DFT-HSE06 run on Sc2AsS (R-3m, No. 166) finished: calculated band gap = 0.00 eV
DFT-r2SCAN run on MoPtPd (Imm2) finished: lattice constant a = 2.757 Å, lattice constant b = 3.950 Å, lattice constant c = 8.262 Å, density = 14.67 g/cm³, mean distance to the nearest neighbour = 2.728 Å, mean distance from Mo to its 12 nearest neighbours = 2.765 Å
DFT-HSE06 run on Hf2CuPd (P2_1/m, No. 11), (2,2) superlattice finished: energy of formation = -0.48 eV/atom
PBEsol+DMFT run on ZrV2Mn (P4/mmm, No. 123) finished: largest lasting moment of a d shell in the paramagnet = 0.236 μB, largest instantaneous moment of a d shell = 1.934 μB, mass enhancement of the quasiparticles = 1.239
DFT-PBEsol run on La2Pt2CuAuZn4 (P-4m2, No. 115), (1,1) superlattice finished: volume = 18.9 Å³/atom
TASK run on PbAt2, 2D sheet finished: electron affinity = 2.86 eV
DFT-PBEsol run on V4Pt (R-3m, No. 166) finished: energy of formation = -0.28 eV/atom
DFT-r2SCAN run on Hf2Zr2C (P4mm, No. 99), (2,2) superlattice finished: volume = 19.3 Å³/atom
DFT-HSE06 run on CaMgSbH (P-6m2, No. 187) finished: volume = 20.7 Å³/atom
PBEsol+DMFT run on palladium (Im-3m, No. 229) finished: largest lasting moment of a d shell in the paramagnet = 0.093 μB, largest instantaneous moment of a d shell = 0.728 μB, mass enhancement of the quasiparticles = 1.219
DFT-PBEsol run on Pb3SnSeSTe2 (Pm, No. 6), (2,2) superlattice finished: median energy of the optical transitions = 2.022 eV
MGGAC run on CoNi3Se4 (P-43m) finished: density of states within about 0.4 eV of the Fermi level = 0.653 states/eV per atom, spin polarisation near the Fermi level = 32.53 %, largest spin moment on one atom = 1.826 μB
DFT-PBEsol run on ordered Mg0.5Cd0.5At2 (P222_1, No. 17), (2,2) superlattice finished: volume = 42.9 Å³/atom
rVV10 run on 3R-molybdenum disulphide (R3m, No. 160) finished: volume = 18.5 Å³/atom; vs observed: volume = 17.68 Å³/atom (diffraction)
DFT-PBEsol run on PtAuAg2 (R-3m, No. 166), (2,2) superlattice finished: energy of formation = -0.04 eV/atom
DFT-r2SCAN run on HfZrCN (P-3m1), 4 + 4 superlattice finished: density = 9.986 g/cm³, mean distance to the nearest neighbour = 2.278 Å, lattice constant a = 3.241 Å, lattice constant c = 21.62 Å, mean distance from N to its 6 nearest neighbours = 2.307 Å, mean distance from C to its 6 nearest neighbours = 2.312 Å
DFT (LDA) run on Y2PtAl (Amm2) (remark: doubtful: it includes the strain energy of another functional's geometry) finished: energy of formation = -0.80 eV/atom
DFT-r2SCAN run on Fe6ScAlN (P4/mmm, No. 123), (2,2) superlattice finished: net moment = 1.38 μB/atom
DFT-r2SCAN run on ordered Hf0.5Ti0.5Pd3 (P4/mmm, No. 123), (2,2) superlattice finished: energy of formation = -0.77 eV/atom
HSEsol run on CsRbMgCdSb2 (Pmm2), 1 + 1 superlattice finished: calculated band gap = 0.75 eV
PBEsol+SOC run on PuGa2 (P6/mmm, No. 191) finished: net moment = 1.66 μB/atom
r2SCAN+SOC run on ordered Mg0.5Cd0.5Y3Al2 (P4/mmm, No. 123), (1,1) superlattice finished: density of states within about 0.4 eV of the Fermi level = 0.512 states/eV per atom
SevenNet-0+D3(BJ) (machine-learned potential) run on WMoAsPBr2 (P3m1, No. 156), (1,1) superlattice (remark: doubtful: it relaxed to a cell whose proportions differ from the given one's by over 8%) finished: energy of formation = -0.37 eV/atom
PET-OMat-S (machine-learned potential) run on BeMg2SSe2 (Imm2, No. 44) finished: volume = 22.2 Å³/atom
WC run on AgCuAuI2Br2 (P-4, No. 81), (2,2) superlattice finished: density of states within about 0.4 eV of the Fermi level = 0.710 states/eV per atom
vdW-DF2 run on ZrSnS2TeSe (Pm, No. 6), (2,2) superlattice (remark: doubtful: it includes the strain energy of another functional's geometry) finished: energy of formation = -0.76 eV/atom
DFT-HSE06 run on La2Pd4Sb2AsP (P-4m2), 1 + 1 superlattice finished: density of states within about 0.4 eV of the Fermi level = 0.275 states/eV per atom
BEEF-vdW run on Sr2Ca2NiCo3 (Pmm2, No. 25), (1,1) superlattice finished: density of states within about 0.4 eV of the Fermi level = 0.979 states/eV per atom, spin polarisation near the Fermi level = -46.27 %, largest spin moment on one atom = 1.029 μB
HSE03 run on VPt2Ga (P6_3/mmc, No. 194) finished: net moment = 0.48 μB/atom
MS-B86bl run on CrB-type nickel monoboride finished: volume = 7.9 Å³/atom; vs observed: volume = 8.02 Å³/atom (diffraction)
DFT-PBEsol run on ordered ScTe0.5Se0.25S0.25 (R3m, No. 160), (2,2) superlattice finished: volume = 21.1 Å³/atom
DFT-r2SCAN run on ordered Sn0.125Ge0.125Si0.75 (I-4, No. 82), (1,1) superlattice finished: mean electron mass = 0.27 m_e